With PBE+rVV10L, we obtain for Sr2TiNbO6 [P4/mmm] (remark: doubtful: it includes the strain energy of another functional's geometry) a formation energy of -3.05 eV per atom.

With r2SCAN+D3(BJ), we obtain for Na3HI2 [P4/mmm] a directionally averaged hole effective mass (harmonic mean) of 1.392 mₑ.

With MACE-MPA-0 (machine-learned potential), we obtain for Sr₂HfPbO₆ [P4/mmm, tetragonal] a polycrystalline shear modulus in the Voigt-Reuss-Hill approximation of 76.71 GPa, a VRH Young's modulus of 194.0 GPa, a stiffness matrix element C11 of 235.2 GPa, a stiffness matrix element C12 of 102.9 GPa, a stiffness matrix element C13 of 70.56 GPa and a stiffness matrix element C33 of 276.5 GPa.

With PET-MAD-S 1.6 (machine-learned potential), we obtain for tungsten trisulfide [Pm3̄m, cubic] a polycrystalline shear modulus in the Voigt-Reuss-Hill approximation of 31.70 GPa, a VRH Young's modulus of 87.46 GPa, a stiffness matrix element C11 of 242.5 GPa, a stiffness matrix element C12 of 60.06 GPa and a stiffness matrix element C44 of 12.67 GPa.

With optB88-vdW, we obtain for MoWO₅ [I4mm, tetragonal] a formation energy of -2.07 eV per atom.

With optB88-vdW, we obtain for TaV₂N₃ [Cm, monoclinic] a DOS within ~0.2 eV of E_F of 0.133 states/eV per atom.

With r2SCAN+D3(BJ), we obtain for zinc sulfide [P6₃/mmc, hexagonal] a volume of 16.1 Å3/atom. Experiment gives ZnS (16-layer polytype, P63mc) a volume of 19.78 Å³/atom (diffraction).

With GGA-PBE, we obtain for FePtNi₂ [Pmm2, orthorhombic] ((001) in-plane biaxial strain of -4.5%, no out-of-plane cell relaxation) an average nearest-neighbour interatomic distance of 2.458 Å, a shortest Fe–neighbor distance in the first coordination shell of 2.423 Å and a longest center-to-vertex distance in the Fe coordination polyhedron of 2.670 Å.

With GGA-PBEsol, we obtain for PtVSi [P63/mmc] (-0.75% biaxial strain in the (0001) plane) a volume of 13.4 Å3/atom.

Calculations on Ge3Si [P-4m2] (+1.5% uniaxial strain along [100], other dimensions held) with GGA-PBE (remark: without LO-TO splitting) yield a highest optical phonon frequency at Γ of 378 cm⁻¹.

Calculations on La2CrVO6 [P4/mmm] with GGA-PBE yield a crystal density of 6.632 g cm⁻³, an average nearest-neighbour interatomic distance of 2.107 Å, an a of 3.894 Å, a c lattice constant of 7.871 Å and a mean distance d_avg of the 6 nearest atoms from the Cr site of 1.948 Å.

Calculations on AlBP2 [P-6m2] with PBE+D3 yield a formation energy of 0.39 eV per atom.